Simulation summary

r2SCAN run on Au3Pd in I4/mmm finished: calculated band gap = 0.00 eV
r2SCAN run on VWTa2C4 in R-3m, no. 166 finished: 589 nm reflectivity = 53.79 %, n at 589 nm = 2.326, imaginary refractive index (589 nm) = 3.012, n at 193 nm = 2.193, imaginary refractive index (193 nm) = 2.309
PBEsol run on LiAgSc2Se4 in I-4, no. 82 finished: ΔH_f = -1.16 eV atom⁻¹
PBEsol run on Cu2Al2GeO6 in C2/m, no. 12 (remark: doubtful) finished: hole eff. mass (directional harmonic avg.) = 2.450 m_e
vdW-DF-cx run on Mn2FePt2CoAl2 in P-4m2, no. 115 finished: magnetic moment per atom = 1.13 μB/atom
r2SCAN+rVV10 run on WMo in Cmm2, no. 35 finished: calculated band gap = 0.00 eV
HSE06 run on HgInN3O6 in R3, no. 146 finished: volume per atom = 15.3 Å^3/atom
PBEsol run on Pt10NiPd in Cm finished: length of lattice vector a = 5.429 Å, lattice parameter b = 9.243 Å, c-axis length = 7.190 Å, density = 19.84 g/cm³, average distance from each atom to its closest neighbor = 2.686 Å
r2SCAN run on Y3C2 in R-3m, no. 166, at 0.5 GPa finished: length of lattice vector a = 3.624 Å, c-axis length = 28.06 Å, density = 4.538 g/cm³, average distance from each atom to its closest neighbor = 2.431 Å, shortest center-to-vertex distance in the C coordination polyhedron = 2.382 Å, maximum first-shell bond length around carbon = 2.630 Å
rev-vdW-DF2 run on MnGeSe4 in P2/m, no. 10, spins alternating (100) planes finished: magnetic moment per atom = 0.00 μB/atom
PBEsol run on AlGaO3 in C2/c, no. 15 finished: volume per atom = 9.8 Å^3/atom
PBEsol run on WMoIr2Co4 in Amm2, +1% biaxial strain in the (001) plane finished: length of lattice vector a = 4.182 Å, lattice parameter b = 5.315 Å, c-axis length = 8.996 Å, density = 14.95 g/cm³, average distance from each atom to its closest neighbor = 2.547 Å, shortest center-to-vertex distance in the Ir coordination polyhedron = 2.553 Å
PBEsol run on Cs2NaSbO4 in I-4, no. 82 finished: bulk modulus K = 32 GPa
r2SCAN run on Ba2Zr2N5 in P4/mmm, no. 123 finished: D(E) averaged from about 0.2 eV below to about 0.2 eV above E_F = 0.620 states/eV per atom
r2SCAN run on Hg3Zn5S7Se in P3m1 finished: volume per atom = 22.3 Å^3/atom
PBEsol run on ZrPdSi in P63mc, no. 186 finished: lowest optical-branch frequency at the BZ center (negative for an imaginary mode) = 121.4 cm⁻¹
r2SCAN50 run on Ba2CaS3 in P-3m1, on the lattice of Ba2SrS3 finished: calculated lowest direct band-gap energy E_dir = 6.000 eV
MACE-MPA-0 (machine-learned potential) run on TaV2W2Si10 in I4/mmm, no. 139 finished: Voigt–Reuss–Hill shear modulus = 146.7 GPa, isotropic Young's modulus in the Voigt–Reuss–Hill (VRH) scheme = 364.5 GPa, C11 = 368.1 GPa, C12 = 175.3 GPa, C13 = 126.3 GPa, C33 = 541.6 GPa
HSE06 run on Cu2SiSe3 in Cc, no. 9, +4.5% biaxial strain in the (100) plane, other dimensions held finished: strong optical absorption onset E_onset at 10 μm⁻¹ = 1.613 eV, 589 nm reflectivity = 29.68 %, n at 589 nm = 3.123, imaginary refractive index (589 nm) = 0.876, n at 193 nm = 2.535, imaginary refractive index (193 nm) = 1.435
r2SCAN run on Rb2NbBr2I4 in C2/m, no. 12 finished: shortest center-to-vertex distance in the Nb coordination polyhedron = 2.545 Å, maximum first-shell bond length around niobium = 2.831 Å
r2SCAN run on La3Pt2O7 in I4/mmm, no. 139, on the lattice of La3Ni2O7 finished: D(E) averaged from about 0.4 eV below to about 0.4 eV above E_F = 0.131 states/eV per atom
r2SCAN run on α-WB, +4.5% uniaxial strain along [100] finished: volume per atom = 10.6 Å^3/atom; vs experiment: unstrained WB (I41/amd): volume = 10.27 Å³/atom (diffraction)
B1WC run on Pb4HfZr3S12 in Pm, no. 6 finished: calculated lowest direct band-gap energy E_dir = 2.196 eV
PET-MAD-S 1.6 (machine-learned potential) run on LaRhTl4Si2 in P4/mmm, no. 123 (remark: doubtful: it relaxed to a cell whose proportions differ from the given one's by over 8%) finished: C44 = 15.83 GPa, Poisson's ratio (Voigt–Reuss–Hill average) = 0.362